formula & symmetry & theory & average volume per atom [Å3/atom] & experimental value \\
\hline
BST 50/50 (BaSrTi2O6) & Fm-3m & optB88-vdW & 12.5 & - \\
RbSb & P2_12_12_1 & r²SCAN & 43.5 & volume = 42.17 Å³/atom (diffraction) \\
fluorite cadmium difluoride & Fm-3m & PBEsol, at 300 K with vibrations, on the crystal relaxed again in that & 13.3 & volume = 13.03 Å³/atom (diffraction) \\
kotoite (trimagnesium diborate) & - & r2SCAN0 & 9.1 & volume = 9.29 Å³/atom (diffraction) \\
SeO2 & P42/mbc & r2SCAN+D4 & 14.7 & volume = 14.58 Å³/atom (139 K, diffraction) \\
Ga3Rh & P4_2/mnm & r2SCANh & 17.1 & Ga3Rh (Cmc21): volume = 15.56 Å³/atom (diffraction) \\
V & Im-3m & SCAN & 13.2 & volume = 13.85 Å³/atom (diffraction) \\
cooperite (platinous sulfide) & - & PBE & 19.1 & volume = 18.36 Å³/atom (diffraction) \\
Th3P4-type La3Te4 & - & r²SCAN & 32.8 & volume = 31.88 Å³/atom (diffraction) \\
tetragonal thallium monoselenide & I4/mcm & MACE-MPA-0 (a learned potential that was trained on PBE), at its own relaxed structure and not DFT's & 31.1 & volume = 28.02 Å³/atom (diffraction) \\
Ga3SmK3B12S12I & P6_322 & PBEsol & 20.7 & volume = 21.05 Å³/atom (293 K, diffraction) \\
Heusler Pd2TiSn & Fm-3m & SCAN & 16.3 & - \\